Calculated properties

1. hexagonal Fe2 Ga9 La1 (P6/mmm), neutral V$_\text{Ga}$ (10-fold site), 24-atom cell, from the pure elements: WC (remark: doubtful: it includes the strain energy of another functional's geometry) E$_{form}$ 1.6 eV
2. cubic Ag1 Al7 (Fm-3m), Zn$_\text{Al}$ (next to 2 Ag and 10 Al), 1 in 28: LDA (remark: doubtful: it includes the strain energy of another functional's geometry) substitution energy 0.1 eV
3. HgZn3S3Se (R3m), (11-20) surface, 3.9 Å film: HSE06 surface energy γ 0.2 J m-2
4. rhombohedral Ag1 Co2 Sn4 (R-3m), (10-11) slab, 7.1 Å film: PBEsol work function 4.4 eV
5. LaNiIn (P31m), Mg substituting for In, 1 in 9: r²SCAN+SOC near-Fermi-level density of states (DOS, window half-width ≈ 0.4 eV) 0.696 states/eV per atom
6. δ-Ni$_{2}$Al$_{3}$: rMS-RPBEl near-Fermi-level density of states (DOS, window half-width ≈ 0.4 eV) 0.283 states/eV per atom
7. MgCd4S5 (Cm): r2SCAN a-axis lattice constant 7.150 Å, b-axis lattice constant 4.128 Å, cell parameter along the c axis 17.02 Å
8. monoclinic Ru1 Si2 Sr1 (P2$_{1}$/m), (010) slab, 8.1 Å film: HSE06 near-Fermi-level density of states (DOS, window half-width ≈ 0.2 eV) 0.471 states/eV per atom
9. trigonal Hg2 Se3 Zn1 (P3m1), neutral V$_\text{Hg}$ (site 1 of 2), 24-atom cell, from the pure elements: SevenNet-l3i5 (machine-learned potential) E$_{form}$ 1.3 eV
10. B2 PdMg: EAM (force field) average volume per atom 18 Å^3/atom [experiment: volume = 15.19 Å³/atom (diffraction)]
11. LaIrZn (Pnma), (010) surface, 8.3 Å film: HSE06 work function 3.0 eV
12. MoW3Au8 (Imm2): r2SCAN average volume per atom 17 Å^3/atom
13. monoclinic Cd3 Mg1 S3 Se1 (Cm), (010) slab, 10.3 Å film: PBEsol surface energy γ 0.4 J m-2
14. CoCu (R-3m), Au substituting for Cu (next to 3 Co and 9 Cu), 6.25% Au: r2SCAN a-axis lattice constant 2.512 Å, cell parameter along the c axis 49.72 Å, mean distance between the dopant and its 12 nearest neighbours 2.573 Å, atomic volume change ΔΩ/Ω$_{0}$ 1.885 %
15. SnSiO4 (Cmmm), Ge substituting for Si, 1 in 4: evGW0@r²SCAN calculated maximum gap around the Fermi energy 4.431 eV, calculated occupied-unoccupied gap 4.431 eV
16. rhombohedral Ba2 O9 Ru3 Sr1 (R-3m): SevenNet-0 (machine-learned potential) enthalpy of formation -1.8 eV atom⁻¹
17. monoclinic Hf1 S1 Se1 (C2/c): r²SCAN+D3(BJ) direction-averaged hole mass m$_{h}$ (harmonic mean) 0.675 m_0
18. monoclinic Ba2 Pd1 Pt1 (P2$_{1}$/m), (010) slab, 6.9 Å film: HSE06 electron affinity χ 2.5 eV
19. tetragonal Ge1 Pt9 Ti2 (P4/mmm), Cu$_\text{Pt}$ (site 1 of 4), 1 in 18: r2SCAN near-Fermi-level density of states (DOS, window half-width ≈ 0.4 eV) 0.519 states/eV per atom
20. ScHfGe4 (Amm2), (010) surface, 3.8 Å film: r²SCAN+SOC (remark: doubtful) work function 4.6 eV
21. α-As, Pb$_\text{As}$, under +2.4% of biaxial strain in the (0001) plane, 6.25% Pb: LDA calculated occupied-unoccupied gap 0.000 eV
22. trigonal La2 Sr1 (P-3m1), (10-11) slab, 9.3 Å film: r2SCAN mean nearest-neighbor separation 3.660 Å, z$_{max}$ − z$_{min}$ of the slab's atomic positions 7.409 Å, smallest interatomic separation 3.490 Å
23. FePd3Cu (Cmcm), (100) surface, 5.8 Å film: HISS magnetic moment 0.8 μ_B/atom
24. tetragonal Al1 In2 Zr3 (P4/mmm), Sn$_\text{Al}$, 1 in 4: LDA (remark: doubtful: it includes the strain energy of another functional's geometry) substitution energy 0.0 eV
25. tetragonal Cl4 I1 Rb5 (I4/mmm): SG4 electron effective mass m* 0.42 m_0
26. FePt2 (I41/amd), (001) surface, 11.5 Å film: HISS near-Fermi-level density of states (DOS, window half-width ≈ 0.2 eV) 0.371 states/eV per atom, maximum site-projected spin moment 3.730 Bohr magnetons
27. rhombohedral Bi2 Ge1 Te4 (R-3m), Pd$_\text{Ge}$, 1 in 4: HSE06 calculated occupied-unoccupied gap 0.398 eV, net spin magnetisation per cell 2 Bohr magnetons, maximum site-projected spin moment 0.700 Bohr magnetons
28. PtCu3 (Fmmm): MACE-MPA-0 (machine-learned potential) average volume per atom 13 Å^3/atom
29. tetragonal N1 Ni2 Si2 Sr1 (I4/mmm), (100) slab, 9.5 Å film: HSE06 calculated bandgap energy 0.0 eV
30. rhombohedral Li1 O3 Ru1 (R-3c), Mg$_\text{Li}$, 1 in 8: r²SCAN+SOC (remark: doubtful: a missing or small moment may come from starting with too little spin, or none) near-Fermi-level density of states (DOS, window half-width ≈ 0.4 eV) 0.602 states/eV per atom
31. Y3TiO6 (R3): PBEsol enthalpy of mixing ΔH$_{mix}$ from the R-3c end members Ti$_{2}$O$_{3}$ and Y$_{2}$O$_{3}$ 78.17 meV per atom, Poisson's ratio (Voigt–Reuss–Hill average) 0.371, longitudinal acoustic velocity (polycrystalline average) 6.410 km/s, aggregate shear-wave velocity V$_{S}$ 2.904 km/s, Θ$_{D}$ (elastic) 413.3 K
32. monoclinic N4 Si2 Sn1 (Cc), O$_\text{N}$ (site 2 of 4), 1 in 16: GW (G0W0 from r²SCAN) (remark: doubtful) calculated maximum gap around the Fermi energy 1.189 eV